Calculated properties

L12 ScAl3 (Pm-3m) (at 15 GPa) was studied in DFT-PBE, where its average volume per atom equals 15.2 Å3/atom.

Within GFN1-xTB (tight binding), α-Sn (Fd-3m) (+1% uniaxial strain along [111]) is found to have an average volume per atom of 34.6 Å3/atom. Experimentally, unstrained Sn (Fd-3m) has a volume of 34.19 Å³/atom (diffraction).

Within PET-MAD-S 1.6+D3(BJ) (machine-learned potential), ordered In0.5Al0.5P (P3m1, #156) is found to have an average volume per atom of 22.7 Å3/atom.

Within PET-OMAD-S (machine-learned potential), Rb (rubidium) (Im-3m, #229) (at 8 GPa) is found to have an average volume per atom of 39.2 Å3/atom. In the lab, Rb (Im-3m) at ambient pressure shows a volume of 87.10 Å³/atom (5 K, diffraction).

Within AM05, zinc-blende ZnS (F-43m, #216) (at 12 GPa) is found to have an average volume per atom of 17.1 Å3/atom. When ZnS (F-43m) at ambient pressure is measured, the volume is 20.51 Å³/atom (diffraction).

antifluorite beryllium carbide ((001) biaxial strain, ε = +1.6%) was studied in DFT-PBEsol, where its average volume per atom equals 6.9 Å3/atom. Experimentally, unstrained Be2C (Fm-3m) has a volume of 6.77 Å³/atom (diffraction).

Within SevenNet-l3i5+D3(BJ) (machine-learned potential), ordered In0.5Ga0.5N (P-4m2, #115) ((110) biaxial strain, ε = +2%) is found to have an average volume per atom of 13.7 Å3/atom.

Ba2SO (P4/mmm, #123) was studied in DFT-PBEsol, where its average volume per atom equals 27.0 Å3/atom.

Within DFT (LDA), GaAl2N3 (I4/mmm) (-0.75% biaxial strain in the (100) plane) is found to have an average volume per atom of 8.4 Å3/atom.

Au2Bi (Fd-3m, #227) was studied in r²SCAN+D3(BJ), where its average volume per atom equals 21.2 Å3/atom. In the lab, it shows a volume of 20.87 Å³/atom (diffraction).

Within DFT-PBEsol, Ag (Fm-3m) (-2% biaxial strain in the (001) plane) is found to have an average volume per atom of 16.5 Å3/atom. Experiment gives unstrained Ag (Fm-3m) a volume of 17.06 Å³/atom (diffraction).

InBP2 (R3m, #160) was studied in DFT-PBE, where its average volume per atom equals 18.5 Å3/atom.